| crystal | space group | system | observed | functional | remark | result |
|---|---|---|---|---|---|---|
| tetragonal Zn<sub>2</sub>PBr | I-42d, #122 | - | - | r²SCAN | - | calculated smallest direct gap 2.370 eV |
| shcherbinaite (vanadium(V) oxide) | - | +1.5% uniaxial deformation along [010] | unstrained V2O5 (Pmmn): highest zone-centre phonon 992 cm⁻¹ (Raman spectroscopy) | GGA-PBEsol | without LO-TO splitting | highest zone-center phonon 1021 cm⁻¹ |
| cubic AlYF<sub>6</sub> | Fm-3m, #225 | - | - | SevenNet-0 (machine-learned potential) | - | bulk modulus 94 GPa |
| Al2SnS | I-42d | - | - | mTASK | - | hole mass (harmonic mean over directions) 1.732 m_e |
| Ca4O3F2 | C2/m | - | - | GGA-PBEsol | - | bulk modulus 82 GPa |
| tetragonal Ag<sub>2</sub>Ni | I4/mmm, #139 | - | - | HSE | - | elastic Debye temperature 231.7 K |
| monoclinic Bi<sub>2</sub>In<sub>4</sub>Sr | C2/m, #12 | - | - | HSE | - | formation energy -0.23 eV per atom |
| BaAuGe2 | R-3m | - | - | GGA-PBEsol | - | resistivity times mean free path, ρλ (mean over directions) 20.11 10⁻¹⁶ Ω m²; resistivity times mean free path, ρλ (in the basal plane) 18.47 10⁻¹⁶ Ω m²; resistivity times mean free path, ρλ (along c) 24.45 10⁻¹⁶ Ω m²; Poisson's ratio (Hill average) 0.323; longitudinal speed of sound in a polycrystal 3.387 km/s; transverse speed of sound in a polycrystal 1.732 km/s |
| monoclinic Al<sub>2</sub>Se<sub>5</sub> | C2/m, #12 | - | - | r²SCAN+D3(BJ) | - | electron effective mass 0.29 electron masses |
| BaSrCu2S2F2 | P4mm | +1.2% shear strain between [110] and [001] | - | r²SCAN+D4 | - | lowest optical phonon at the zone centre (negative if imaginary) 60.66 cm⁻¹; mean electronic relative permittivity 5.021; long-wavelength refractive index (mean over directions) 2.241 |
| AgCd2InS4 | I-42m | - | - | HSE | - | calculated band gap 1.77 eV |
| hexagonal AlB<sub>2</sub>N<sub>3</sub> | P6<sub>3</sub>mc, #186 | P = 8 GPa | - | PET-OMAD-S (machine-learned potential) | - | volume 7.2 Å³ per atom |
| 1T-hafnium diselenide | - | P = 1 GPa | - | PET-MAD-S 1.6+D3(BJ) (machine-learned potential) | - | volume 24.3 Å³ per atom |
| trigonal Ba<sub>2</sub>TeCl<sub>2</sub> | P-3m1, #164 | - | - | GLLB-SC | - | electron effective mass 0.59 electron masses |
| tetragonal Ni<sub>2</sub>TiHfGe<sub>4</sub> | P4mm, #99 | - | - | PET-OMat-S (machine-learned potential) | - | elastic constant C44 82.18 GPa; Poisson's ratio (Hill average) 0.273; longitudinal speed of sound in a polycrystal 4.910 km/s; transverse speed of sound in a polycrystal 2.744 km/s; elastic Debye temperature 365.8 K |
| tetragonal ordered AgBr<sub>0.2</sub>I<sub>0.8</sub> | I4/mmm, #139 | - | - | HSE | - | calculated smallest direct gap 3.212 eV |